Calculated properties

crystal	space group	case	method	remark	result	observed
cinnabar-type mercuric telluride	-	uniaxial strain ε = -3.6% along [0001]	r2SCAN	-	median photon energy of the optical transitions 2.965 eV; strain energy per atom 4.007 meV atom⁻¹; longitudinal stress in uniaxial tension (+) or compression (−) -1.056 GPa	-
CuNbMo14 intermetallic	No. 65	-	MACE-MPA-0 (machine-learned potential)	-	wavenumber of the lowest-lying optical phonon at the Brillouin zone centre (negative if imaginary) 95.94 1/cm	-
AuIn2SnBi intermetallic	No. 156	-	AM05	-	reflectance at 589 nm 79.93 %; real refractive index (589 nm) 1.453; optical extinction coefficient at a wavelength of 589 nm 4.790; real refractive index (193 nm) 0.540; optical extinction coefficient at a wavelength of 193 nm 1.778	-
In5CN4	I4/m	+2.25% biaxial strain in the (110) plane	r2SCAN	-	volume 13.3 Å³/atom	-
germanium-III	-	ε_biax = -0.5% in the (001) plane	r2SCAN+rVV10	-	CBM effective mass 0.11 m₀	unstrained Ge (Fd-3m): electron mass 0.12 mₑ (a conductivity mass)
Pb5SSe2Te2	No. 160	-	TM	doubtful: it includes the strain energy of another functional's geometry	ΔE_f -0.49 eV/atom	-
LiBa4Ta3O12 (lithium barium tantalum oxide)	No. 229	-	evGW@r2SCAN	-	absorption edge at α = 10 μm⁻¹ 5.534 eV; reflectance at 589 nm 11.81 %; real refractive index (589 nm) 2.047; optical extinction coefficient at a wavelength of 589 nm 0.000; real refractive index (193 nm) 2.812; optical extinction coefficient at a wavelength of 193 nm 0.405	-
Ba2NiAg3Si2	P3m1	-	HSEsol+SOC	-	near-Fermi-level density of states (DOS, window half-width ≈ 0.2 eV) 0.315 states/eV per atom	-
Ba2MgCd4Al3 intermetallic	No. 115	-	rev-vdW-DF2	-	near-Fermi-level density of states (DOS, window half-width ≈ 0.2 eV) 0.581 states/eV per atom	-
Sc3HfZn4	P4/mmm	-	PBEsol	-	volume 17.8 Å³/atom	-
rhombohedral AgBiSe2	R-3m	at 6 GPa	r2SCAN+rVV10	-	calculated E_gap 0.36 eV	AgBiSe2 (P-3m1) at ambient pressure: band gap 0.6 eV (at an unstated temperature)
NaLiHfTeO6	R3	-	mBJ	-	CBM effective mass 0.97 m₀	-
dipotassium pentasulfide	No. 12	-	PBEsol	-	bulk modulus 22 GPa	-
BaMnS2O8	No. 148	-	PBEsol	-	magnetic moment per atom 0.42 μ_B/atom	-
CuZn5 intermetallic	No. 65	at the lattice parameters of AgZn5	PBEsol	-	reflectance at 589 nm 89.00 %; real refractive index (589 nm) 0.876; optical extinction coefficient at a wavelength of 589 nm 5.325; real refractive index (193 nm) 0.338; optical extinction coefficient at a wavelength of 193 nm 1.834	-
NS2	P42nm	at 4 GPa	r2SCAN+D3(BJ)	-	calculated E_gap 1.12 eV	-
H6InGaN2F6	Cm	+2% biaxial strain in the (001) plane, other dimensions held	mBJ	-	CBM effective mass 0.72 m₀	-
lead zirconate titanate 50/50	No. 123	-	r2SCAN	doubtful	CBM effective mass 0.82 m₀	-
Mn2Ir5Rh5 intermetallic	No. 47	shear strain of +4.5% between the [010] and [100] directions	MACE-MPA-0 (machine-learned potential)	-	strain energy per atom 16.91 meV atom⁻¹; tangential stress 8.496 GPa	-
ScBN2	No. 12	uniaxial strain ε = +1% along [100]	PET-OMat-S (machine-learned potential)	-	volume 9.4 Å³/atom	-
CuTi4Al5	P4/mmm	-	HSE06	-	elastic stiffness constant C33 182.0 GPa; elastic stiffness constant C44 121.0 GPa; VRH Poisson's ratio 0.221; v_L (polycrystal) 7.475 km s⁻¹; S-wave velocity of the polycrystalline material 4.476 km s⁻¹; θ_D from elastic constants 591.7 K	-
RuIn3	P42/mnm	-0.8% uniaxial strain along [100]	HSE06	-	lattice parameter c 7.294 Å; D_calc 8.318 g/cm3; average distance from each atom to its closest neighbor 2.658 Å; shortest In nearest-neighbour distance 2.635 Å; longest In–X distance (X = first-shell neighbor) 2.784 Å; average lateral strain 0.259 %	unstrained RuIn3 (P42/mnm): a = 7.003, c = 7.247 Å (diffraction)
VRuFeIn	F-43m	on the lattice of TaRuFeIn	PBEsol	-	near-Fermi-level density of states (DOS, window half-width ≈ 0.2 eV) 0.328 states/eV per atom; ⟨v_F⟩ 2.069 10⁵ m/s; G_VRH 56.72 GPa; Young's modulus (Voigt–Reuss–Hill average) 151.7 GPa; elastic stiffness constant C11 250.8 GPa; elastic stiffness constant C12 107.8 GPa	-
Nb3SeS	No. 63	-	WC	doubtful	near-Fermi-level density of states (DOS, window half-width ≈ 0.2 eV) 0.492 states/eV per atom	-